Computed values

Cu3GeTe2 (P63/mmc) / HSE06 hybrid DFT / calculated band gap 0.00 eV
Ta2O5 (C2/m) / HSE06+D3(BJ) / calculated band gap 3.78 eV [expt.: Ta2O5 (phase not stated): band gap = 4.2 eV (300 K)]
Zn2BePbS4 (P3m1) / HSE06 hybrid DFT / calculated band gap 1.06 eV
Y2LaO4 (Cmcm), (001) plane strained biaxially by -0.75% / HSE06 hybrid DFT / calculated band gap 0.00 eV
W2Si3C5 (Imm2), +3% uniaxial strain along [010], other dimensions held / DFT (PBEsol) / calculated band gap 0.00 eV
In2La6C (Fm-3m), pressure: 6 GPa / optPBE-vdW / calculated band gap 0.00 eV
perovskite bismuth indate (Pna2_1) / HSE06 hybrid DFT / calculated band gap 4.17 eV
SnInNi3S2 (R-3m), (0001) plane strained biaxially by +1.5% / HISS / calculated band gap 0.00 eV
NbTiC (P3m1), P3m1-type order, 25% pairs of dissimilar atoms / HISS / calculated band gap 0.00 eV
HfPtS4 (P1), at 3 GPa / HSE06+D3(BJ) / calculated band gap 1.43 eV
BiFeO3 (P4mm), +2.4% uniaxial strain along [110], other dimensions held / PBEsol+U / calculated band gap 1.41 eV
Zr5BSn3 (P6_3/mcm), +1% strain applied along the [1-100] axis / BEEF-vdW / calculated band gap 0.00 eV
iridium triiodide (C2/m) / HSE06 hybrid DFT / calculated band gap 2.23 eV [expt.: band gap = 1.49 eV (powder, 295 K, diffuse reflectance)]
Fe2Mg2Ge2N (C2/m), (010) plane strained biaxially by +0.5% / r2SCAN meta-GGA / calculated band gap 0.00 eV
PdRhO2 delafossite, -2.4% strain applied along the [0001] axis / HSE06 hybrid DFT / calculated band gap 0.00 eV [expt.: unstrained PdRhO2 (R-3m): band gap = 0 eV (metallic, no gap)]
NbTa3 (Cmcm) / r2SCAN+rVV10 / calculated band gap 0.00 eV
HfTaSeTe3 (Pm), -1% biaxial strain in the (001) plane / HSE06 hybrid DFT / calculated band gap 0.00 eV
Mn4FeRu3Ni4Ga4 (P-43m), +1.5% uniaxial strain along [111], other dimensions held / DFT (PBEsol) / calculated band gap 0.00 eV
Cd4SnSe4Te (R3m), (0001) plane strained biaxially by +1.6% / r2SCAN meta-GGA / calculated band gap 0.00 eV
Ru7Ti2 (Fmmm), +0.5% strain applied along the [001] axis / optB88-vdW / calculated band gap 0.00 eV
TaCr2MgO6 (R3), lattice parameters set to MgV2TaO6 values / DFT (PBEsol) / calculated band gap 0.00 eV
oxygen difluoride (I4_1/amd), pressure: 0.5 GPa / B3LYP / calculated band gap 5.61 eV
HgZnSn2Sb4 (Ama2) / DFT (PBEsol) / calculated band gap 0.00 eV
SnPt6Cr (P4/mmm), lattice parameters set to CrRh6Sn values / DFT-LDA / calculated band gap 0.00 eV
Pb4SbAsBr2 (I-4m2), (001) plane strained biaxially by +3% / revTPSS / calculated band gap 0.00 eV
Ag3POSe3 (Cm) / HSE06 hybrid DFT / calculated band gap 1.18 eV
Ni3PtBa2 (R-3m) / HSE06 hybrid DFT / calculated band gap 0.00 eV
Sc2TiNbGe2 (P-4m2), +3% biaxial strain in the (001) plane / HSE06 hybrid DFT / calculated band gap 0.00 eV
NiLa (Cmcm), (001) plane strained biaxially by -2% / HSE06 hybrid DFT / calculated band gap 0.00 eV [expt.: unstrained NiLa (Cmcm): band gap = 0 eV (a metal, no gap)]
S (P21/c), -1% biaxial strain in the (010) plane / GW (G0W0 from PBEsol) / calculated band gap 3.45 eV [expt.: unstrained S (Fddd): band gap = 2.65 eV (direct)]
AgF2H (R-3m) / HSE06@PBE / calculated band gap 3.53 eV
W3S2Se2Te2 (P3m1), P3m1-type order, 8% pairs of dissimilar atoms / LAK / calculated band gap 0.76 eV